DFT results

[DFT-r2SCAN] tetragonal PtPdZnGa in P4mm, No. 99, using the PtPdAgGa cell parameters: K0 = 122 GPa
[AM05] Mo4Cr3WMn4Mg4 in P-43m (remark: doubtful: it includes the strain energy of another functional's geometry): ΔHf = 0.40 eV atom⁻¹
[DFT-PBEsol] trigonal Cu₂SrSe₂ in P3̄m1, No. 164 (remark: without LO-TO splitting): top zone-centre optical mode = 190 cm^-1
[DFT-HSE06] tetragonal PdNi₂Sn in P4/mmm, No. 123: calculated energy gap = 0.00 eV
[DFT-r2SCAN] rock-salt americium phosphide: mean atomic volume = 24.1 A^3/atom; vs experiment: volume 23.29 Å³/atom (diffraction)
[DFT-r2SCAN] tetragonal TaRhAu in I4mm, No. 107: reflectivity R(λ = 589 nm) = 48.16 %, refractive index n (λ = 589 nm) = 4.816, Im(ñ) at 589 nm = 1.826, refractive index n (λ = 193 nm) = 1.543, Im(ñ) at 193 nm = 2.326
[PET-OMat-S (machine-learned potential)] hexagonal KYO₂ in P6₃/mmc, No. 194, at 10 GPa: G_Hill = 62.58 GPa, modulus of elasticity (Hill average) = 160.5 GPa, elastic stiffness c11 = 238.5 GPa, elastic stiffness c12 = 86.92 GPa, elastic stiffness c13 = 65.61 GPa, elastic stiffness c33 = 201.9 GPa
[DFT-PBEsol] Mg3LuSc2N3O3 in C2/m: hole eff. mass (directional harmonic avg.) = 0.253 mₑ, G_Hill = 136.6 GPa, modulus of elasticity (Hill average) = 326.0 GPa, Poisson's ratio (Voigt–Reuss–Hill average) = 0.194, speed of sound (longitudinal, polycrystalline) = 8.131 km/s